Al4 Ge1 S10 Si1 (space group Pmn2$_1$, orthorhombic) by DFT-PBE -> conduction-band effective mass 0.40 mₑ
Ga2AsSb (space group P-4m2) by DFT (LDA) -> formation energy -0.21 eV per atom
Al1 Ga3 N4 (space group P3m1, trigonal), +3% isotropic strain within the (0001) plane by HSE06@PBE -> computed band-gap energy 3.21 eV; vs experiment: Al0.25Ga0.75N (alloy, amorphous): optical gap 4.1 eV (film, from transmission cutoff near 300 nm, UV-visible transmission)
C8 Si7 Sn1 (space group P3m1, trigonal) by HSE06@PBE -> computed band-gap energy 1.48 eV
Ga5 In1 P6 (space group P3m1, trigonal) by PET-OMAD-S (machine-learned potential) -> cell volume per atom 21.0 Å³/atom
As1 Bi4 Br1 O4 (space group C2/m, monoclinic), -1% isotropic strain within the (001) plane by DFT-PBE -> E$_{strain}$ 1.749 meV per atom, mean biaxial stress (tension positive) -1.245 GPa
TaInPCl, sheet, +1.5% biaxial strain in its plane by DFT-PBE -> E$_{strain}$ 4.347 meV per atom, avg. in-plane σ$_{2D}$ (tension > 0) 1.998 N/m
Mo1 N2 W1 (space group P$\bar{6}$m2, hexagonal) by DFT-PBE -> formation energy -0.16 eV per atom
InGa (space group Aem2), +2.4% uniaxial strain along [001], other dimensions held by LAK -> density of states N(E) averaged over approximately E$_F$ ± 0.2 eV 0.194 states/eV per atom
lithium thiophosphate (Li$_3$PS$_4$) (space group I$\bar{4}$2m, tetragonal), -2% axial strain in the [110] direction by DFT-PBEsol -> cell volume per atom 19.1 Å³/atom
Co3 Mn2 O8 (space group Cmce, orthorhombic) by PBE+U -> maximum local spin moment 4.280 μ_B
Al4 Hf1 O10 Ti1 (space group Amm2, orthorhombic), +2.4% isotropic strain within the (001) plane by MACE-MPA-0+D3(BJ) (machine-learned potential) -> E$_{strain}$ 13.27 meV per atom, mean biaxial stress (tension positive) 7.994 GPa
C2 Li4 N3 P1 (space group Amm2, orthorhombic), +2.4% axial strain in the [001] direction by RPBE -> computed minimum vertical band gap 2.531 eV
BiSbTe3, sheet, +1.5% uniaxial strain in its plane, at right angles to a shortest lattice vector, other dimensions held by CHGNet 0.3.0 (machine-learned potential) -> E$_{strain}$ 0.348 meV per atom, uniaxial stress (tension positive) 0.216 N/m
moschelite (mercurous iodide) by rev-vdW-DF2 -> cell volume per atom 35.4 Å³/atom; vs experiment: volume 35.39 Å³/atom (diffraction)
WMo2 (space group P-3m1), +3.6% biaxial strain in the (0001) plane, other dimensions held by DFT-r2SCAN -> mean nearest-neighbor separation 2.737 Å, minimum first-shell distance around Mo 2.737 Å, distance from molybdenum to the furthest atom in its first coordination sphere 2.827 Å
Ge1 O4 Si1 (space group P$\bar{6}$m2, hexagonal), 8 GPa by DFT-r2SCAN (remark: doubtful) -> directionally averaged hole effective mass (harmonic mean) 1.817 mₑ
Hf1 Mg2 O6 Zr1 (space group P4/mmm, tetragonal) by HSE06@PBE -> computed band-gap energy 2.16 eV
Ba2 O6 Sn1 Ta1 (space group P4/mmm, tetragonal) by DFT-PBE -> density of states N(E) averaged over approximately E$_F$ ± 0.2 eV 0.091 states/eV per atom
Br2 K1 Tl1 (space group P$\bar{3}$m1, trigonal) by LAK -> computed minimum vertical band gap 3.758 eV
Cu1 Mg1 O2 (space group Amm2, orthorhombic) by PBEsol+U -> density of states N(E) averaged over approximately E$_F$ ± 0.4 eV 0.276 states/eV per atom
1T-PtSe2 (space group P-3m1) by PBE+D3(BJ) -> cell volume per atom 19.7 Å³/atom; vs experiment: volume 20.18 Å³/atom (diffraction)
Be1 Mg1 Se2 (space group R$\bar{3}$m, rhombohedral) by HSE06@PBE -> computed minimum vertical band gap 2.271 eV
O6 Sn1 Sr2 Zr1 (space group C2/m, monoclinic) by DFT-PBEsol -> conduction-band effective mass 0.49 mₑ
Cd1 Hg2 S2 Te2 Zn1 (space group P3m1, trigonal), +1% isotropic strain within the (0001) plane by DFT (LDA) -> E$_{strain}$ 1.457 meV per atom, mean biaxial stress (tension positive) 0.917 GPa
IrPt2NiSi4 (space group Pm), -0.5% biaxial strain in the (010) plane by DFT-PBEsol -> distance from platinum to the furthest atom in its first coordination sphere 2.895 Å, strain perpendicular to the (010) plane 0.609 %
C1 N4 Zr5 (space group C2/m, monoclinic), +2% isotropic strain within the (100) plane by DFT-r2SCAN -> distance from carbon to the furthest atom in its first coordination sphere 2.321 Å, strain perpendicular to the (100) plane -1.213 %
N3 Th2 Zn1 (space group Immm, orthorhombic) by TPSS (remark: doubtful: it includes the strain energy of another functional's geometry) -> formation energy -1.25 eV per atom
Ge1 Mo2 Si3 (space group Amm2, orthorhombic) by LDA (VWN) (remark: doubtful) -> density of states N(E) averaged over approximately E$_F$ ± 0.2 eV 0.102 states/eV per atom
rock salt barium telluride, -2.4% axial strain in the [001] direction by DFT-r2SCAN -> cell volume per atom 43.7 Å³/atom; vs experiment: unstrained BaTe (Fm-3m): volume 42.62 Å³/atom (diffraction)
Co1 N1 Ni3 (space group R3m, rhombohedral) by DFT-PBEsol -> net magnetic moment μ 0.05 μB/atom
Lu1 O8 Sc1 Ta2 (space group P2, monoclinic) by DFT-PBE (remark: doubtful) -> directionally averaged hole effective mass (harmonic mean) 2.857 mₑ